Task: estimate the HSE06 multiphonon and radiative capture coefficients in Shockley-Read-Hall statistics result for Ga19In17N36:Ba (10 nm thick).
Answer: base-10 logarithm of the SRH lifetime τ_SRH -9.48 s

Task: estimate the r²SCAN+rVV10 result for Cs2ICl (R-3m).
Answer: atomic volume 40.9 A^3/atom

Task: estimate the r²SCAN result for trigonal Ni2BiNaO6 (P312).
Answer: ΔHf -1.11 eV atom⁻¹

Task: estimate the GGA-PBE result for the (101) surface of marcasite-type RuSb2 (Pnnm).
Answer: surface energy 1.00 J/m2

Q: What does HSE give for trigonal NaSi2H (P3m1)?
A: The computed lowest direct bandgap is 2.55 eV.

Task: estimate the r²SCAN result for monoclinic Bi2Ni3S2 (C2/m).
Answer: atomic volume 18.4 A^3/atom
In the lab, it shows a volume of 18.28 Å³/atom (diffraction).

Q: What does r²SCAN+rVV10 give for the point defect V_Se^× in cubic NbAg3Se4 (P-43m) (Se-rich growth conditions)?
A: The E_form is 2.34 eV.

Q: What does HSE06+D3 give for tetragonal tin disulfide (P4_2/nmc)?
A: The atomic volume is 24.8 A^3/atom.

Q: What does BEEF-vdW give for trigonal V2BiCs3O8 (P-3m1)?
A: The magnetization M is 0.00 μB/atom.

Q: What does r²SCAN give for monoclinic AuPt7RhOs (Pm)?
A: The ΔHf is 0.07 eV atom⁻¹.

Task: estimate the DFT code (LDA) result for SiGe3 on Si at +1.4% strain (remark: positive if it keeps its carrier in the second material).
Answer: offset between the valence band maxima -0.451 eV and conduction-band discontinuity ΔEC 0.235 eV

Q: What does GGA-PBE give for tetragonal OsTi2 (I4/mmm)?
A: The magnetization M is 0.00 μB/atom.

Task: estimate the r²SCAN result for tetragonal Sn2PaO4Cl (P4/mmm).
Answer: ΔHf -2.42 eV atom⁻¹

Q: What does r²SCAN+rVV10 give for the (101) surface of In3SnBr5 (P-1)?
A: The surface energy is 0.21 J/m2.

Q: What does HSE (33% exact exchange) defect energies in mass-action equations give for lithium-doped ZnO with a dopant concentration of 10^20.4 cm⁻³, annealed at 800 °C after growth at 1300 °C, an anion share of 1 and a hydrogen partial pressure of 10^0 bar (remark: hydrogen from H2 or its compound with the anion, whichever gives it the lower chemical potential)?
A: The electronic chemical potential μe at room temperature is 0.525 eV, the log₁₀ of the concentration of compensating charges in cm⁻³ is 19.61, the solid solubility as log10(atoms/cm³) is 20.74 and the supersaturation of the dopant is -0.0613 eV.

Q: What does VASP (PBEsol with hybrid band edges) give for Ge, doped with 10^19.7 cm⁻³ Ga, grown at 600 °C?
A: The log₁₀ of the free-hole density nh in cm⁻³ is 19.70, the solid solubility as log10(atoms/cm³) is 20.39 and the supersaturation of the dopant is -0.348 eV.

Task: estimate the G0W0 from r²SCAN, before the exciton result for CaSi2B2O8 (Pnma).
Answer: computed Eg (G0W0, no excitonic correction) 9.17 eV

Q: What does r²SCAN+rVV10 give for Ba3ScTe5 (P63/mcm)?
A: The ΔHf is -1.83 eV atom⁻¹.

Q: What does r²SCAN+U give for cubic TiFeSr2O6 (Fm-3m)?
A: The atomic volume is 11.7 A^3/atom.

Q: What does r²SCAN+rVV10 give for a (100) slab of tetragonal InAu4CsS4 (P4_2/nmc) (remark: may be polar)?
A: The surface energy is 0.73 J/m2.

Q: What does VASP (PBEsol) give for 35% AlSb-alloyed GaSb:Mg (N_Mg = 10^18.5 cm⁻³, T_growth = 520 °C, anion share = 0.5)?
A: The log₁₀ of the free-hole density nh in cm⁻³ is 18.53 and the supersaturation of the dopant is -0.176 eV.

Task: estimate the r²SCAN+rVV10, averaged at 300 K result for orthorhombic gallium oxychloride (Pmmn).
Answer: ⟨mh*⟩ 1.93 m_e

Q: What does HSE give for rhombohedral HfNF (R-3m)?
A: The computed Eg is 3.64 eV.

Task: estimate the r²SCAN result for hexagonal Au2Nb (P6/mmm).
Answer: atomic volume 17.2 A^3/atom
Experimentally, Au2Nb (P6/mmm) has a volume of 16.89 Å³/atom (diffraction).

Q: What does r²SCAN+rVV10 give for trigonal InBaGeH (P-3m1)?
A: The computed Eg is 0.44 eV.

Q: What does r²SCAN give for tetragonal zinc disulfide (P-42_1m)?
A: The ion-clamped dielectric constant (r²SCAN) is 5.09.

Task: estimate the r²SCAN+rVV10 result for orthorhombic PtTh2Si3 (Imm2).
Answer: ΔHf -1.05 eV atom⁻¹

Q: What does r²SCAN+rVV10 give for a (001) slab of α-hafnium nitride bromide?
A: The IP is 6.39 eV.

Task: estimate the DFT-LDA result for rhombohedral Mo5Ti2S13 (R3).
Answer: ΔHf -1.12 eV atom⁻¹

Task: estimate the PBE barriers and bonds in kinetic Monte Carlo result for homoepitaxial growth of Pd on Pd(100) at 325 K with a flux of 0.003 ML s⁻¹.
Answer: common logarithm of the number of islands per square centimeter 12.89 and uncovered seed fraction at 1 ML 15.2 %

Q: What does r²SCAN+rVV10 give for orthorhombic Co4Th4Ba (Pmmn)?
A: The ΔHf is -0.09 eV atom⁻¹.

Task: estimate the HSE result for tetragonal WOS2 (P42_12).
Answer: computed lowest direct bandgap 1.02 eV